Calculated properties

strontium scandium gold oxide Sr₂ScAuO₆ [Fm3̄m, #225], at 9 GPa
functional: PBEsol0
calculated bandgap: 4.2 eV

C8H6N2O2Se4 [P-1]
functional: HSE06+D3(BJ)
calculated bandgap: 1.3 eV

C10H6Br2N2O4 [P-1]
functional: vdW-DF2
calculated bandgap: 1.3 eV

reidite (ZrSiO4) [I41/a], -0.75% biaxial strain in the (110) plane
functional: HSE06
calculated bandgap: 6.1 eV
experiment: unstrained ZrSiO4 (phase not stated): band gap = 6.5 eV (approximate)

Ta₃Ru₃Ga₂ intermetallic [R3m, #160]
functional: r2SCAN+SOC
calculated bandgap: 0.0 eV

lanthanum platinum aluminum germanide LaPtAlGe [Cmcm, #63]
functional: PBEsol
calculated bandgap: 0.0 eV

CsKCa2P2 [P4mm]
functional: HSE06
calculated bandgap: 2.1 eV

sodium strontium iron nitride NaSr₂Fe₂N₃ [C2/c, #15]
functional: HSE06
calculated bandgap: 1.7 eV

Ca3PdGa3Ge2 [P-62m], +1% biaxial strain in the (0001) plane
functional: LDA
calculated bandgap: 0.0 eV

strontium titanium oxide Sr₃Ti₂O₇ [Imm2, #44], at the lattice parameters of Ca₃Ti₂O₇
functional: HSE06
calculated bandgap: 3.4 eV
experiment: unstrained Sr3Ti2O7 (I4/mmm): band gap = 3.44 eV (powder, 295 K, diffuse reflectance)

Fe₂Pt₂PdMn₂Ni [C2/m, #12]
functional: HSE06
remark: doubtful: it relaxed to a cell whose proportions differ from the given one's by over 8%
calculated bandgap: 0.0 eV

Cr₂Rh₃ intermetallic [I4/mmm, #139], +6.75% [110]/[001] shear strain
functional: r2SCAN
calculated bandgap: 0.0 eV

AuCu₃Sn₄ intermetallic [P3̄m1, #164]
functional: r2SCAN
calculated bandgap: 0.0 eV

MgPb₃Se₂Te₂ [R3m, #160]
functional: HSE06
calculated bandgap: 0.9 eV

gallium aluminum nitride GaAl₄N₅ [I4̄, #82]
functional: evGW0@r2SCAN
calculated bandgap: 4.9 eV

AuGa intermetallic [P2₁/m, #11], at the lattice parameters of AuAl
functional: HISS
calculated bandgap: 0.0 eV
experiment: unstrained AuGa (Pnma): band gap = 0 eV (a metal, no gap)

Pb₅Cd₂Se₂Te₅ [R3m, #160]
functional: r2SCAN
calculated bandgap: 0.5 eV

scandium manganese boride ScMn₂B₆ [Immm, #71], AFM, alternating (010) planes
functional: PBEsol
calculated bandgap: 0.0 eV

Pd₂Ni intermetallic [I4/mmm, #139], AFM, alternating (101) planes
functional: HSE06
calculated bandgap: 0.0 eV

Pb₂YSbO₆ [Fm3̄m, #225], at the lattice parameters of Ba₂YSbO₆
functional: LDA
calculated bandgap: 2.2 eV

ScGeBiTe₄, 2D slab, +1% in-plane biaxial strain
functional: HSEsol
calculated bandgap: 1.2 eV

Fe₃Co₂Ni₇ intermetallic [C2, #5], under biaxial strain of +2% in the (001) plane
functional: HSE06
calculated bandgap: 0.0 eV

RuBi₂ intermetallic [Fm3̄m, #225]
functional: vdW-DF3-opt1
calculated bandgap: 0.0 eV

SeOCl₂ [P2₁/m, #11], at 1 GPa
functional: HSEsol
calculated bandgap: 3.7 eV

Zr₄PSe₅ [C2/m, #12]
functional: HSE06
calculated bandgap: 0.0 eV

rubidium sodium lanthanum fluoride Rb₂NaLaF₆ [I4/m, #87]
functional: r2SCAN
calculated bandgap: 7.2 eV

barium iron rhodium oxide BaFeRhO₆ [P312, #149], at 3 GPa
functional: r2SCAN-L
remark: doubtful
calculated bandgap: 0.2 eV

FePt₂Co₆ intermetallic [C2/m, #12]
functional: HSE06
calculated bandgap: 0.0 eV

CuGePSe [R3m, #160], under biaxial strain of +1.5% in the (101̄0) plane
functional: PBEsol
calculated bandgap: 0.0 eV

HfSiO4 [F-43m], -2.4% uniaxial strain along [110]
functional: DD-RSH-CAM
calculated bandgap: 9.5 eV
experiment: unstrained HfSiO4 (amorphous): band gap = 6.0 eV

A15 V₃Co, uniaxially strained by +2% along [110]
functional: HSE06
calculated bandgap: 0.0 eV

BaCa5O6 [C2/m], +3% biaxial strain in the (001) plane
functional: HSE06
calculated bandgap: 4.8 eV